Simulation summary

Q: What does GGA-PBE give for a (112̄0)-oriented surface of ordered Mg₀.₅Zn₀.₅Te (#156) (11.2-Å-thick slab)?
A: The theoretical Eg (direct) is 2.001 eV.

Measurements on bulk PbO (P4/nmm) find a smallest direct gap of 2.84 eV (300 K, optical absorption).
Task: estimate the HSE06@PBE result for a 2D sheet of PbO (lead monoxide) (#129) (4-layer).
Answer: theoretical Eg (direct) 2.943 eV

Task: estimate the HSE06@PBE result for a (0001) slab of SiO₂ (silicon dioxide) (roughly 7 angstroms thick).
Answer: theoretical Eg (direct) 5.356 eV

When bulk SiC (3C, F-43m) is measured, the smallest direct gap is 5.8 eV (X5v-X1c critical point transition, assigned with band calculation, reflectivity).
Q: What does GGA-PBEsol give for the (10-10) surface of 2H-SiC (P63mc) (5.3 Å film, hydrogen-capped)?
A: The theoretical Eg (direct) is 3.391 eV.

Q: What does GGA-PBEsol give for a (112̄0)-oriented surface of ordered In₀.₅Ga₀.₅P₀.₅As₀.₅ (#156) (4.1-Å-thick slab)?
A: The theoretical Eg (direct) is 1.727 eV.

Task: estimate the r²SCAN+rVV10 result for a 2D sheet of ordered In₀.₅Ga₀.₅Se (#160) (2-layer).
Answer: theoretical Eg (direct) 1.442 eV

Q: What does GGA-PBEsol give for CaC2 (I4/mmm)?
A: The theoretical Eg (direct) is 2.169 eV.

As measured, GaAlO3 (alloy, R-3c) has a band gap of 6.45 eV (film, XPS energy-loss onset).
Task: estimate the HSE06@PBE result for beta-GaAlO₃.
Answer: theoretical Eg (direct) 5.354 eV

In the lab, GaTe0.5Se0.5 (alloy, monoclinic, C2/m) shows a band gap of 1.8 eV (nanostructure, photoluminescence).
Task: estimate the rev-vdW-DF2 result for Ga2TeSe (P63mc).
Answer: theoretical Eg (direct) 0.337 eV

In the lab, bulk Si (diamond, Fd-3m) shows a smallest direct gap of 3.35 eV (0 K, at zone centre).
Q: What does LDA give for a (111)-oriented surface of c-elemental silicon (H-terminated 6.3 Å slab)?
A: The theoretical Eg (direct) is 1.972 eV.

Q: What does HSE06@PBE give for SnMgO₂ (#11)?
A: The theoretical Eg (direct) is 3.204 eV.

Task: estimate the HSE06@PBE result for a (112̄0)-oriented surface of InGa₂P₃ (#156) (5.9-Å-thick slab).
Answer: theoretical Eg (direct) 1.422 eV

Task: estimate the WC result for a (112̄0)-oriented surface of ordered Cd₀.₅Hg₀.₅Te (#160) (9.2-Å-thick slab).
Answer: theoretical Eg (direct) 1.013 eV

When bulk ZnO (P63mc) is measured, the band gap is 3.37 eV (300 K).
Q: What does PBE0@PBE give for a (101̄0)-oriented surface of wurtzite zinc(II) oxide (8.5-Å-thick slab)?
A: The theoretical Eg (direct) is 3.353 eV.

In the lab, Mg0.2Zn0.8O (alloy, Fm-3m) shows a smallest direct gap of 4.73 eV (film, abstract says band gap).
Q: What does B3LYP give for a (110)-oriented surface of ordered Mg₀.₂Zn₀.₈O (#139) (6.4-Å-thick slab)?
A: The theoretical Eg (direct) is 3.661 eV.

In experiments on AlP (F-43m), the smallest direct gap is 3.62 eV.
Q: What does PBE0@PBE give for wurtzite aluminium phosphide (#186)?
A: The theoretical Eg (direct) is 3.884 eV.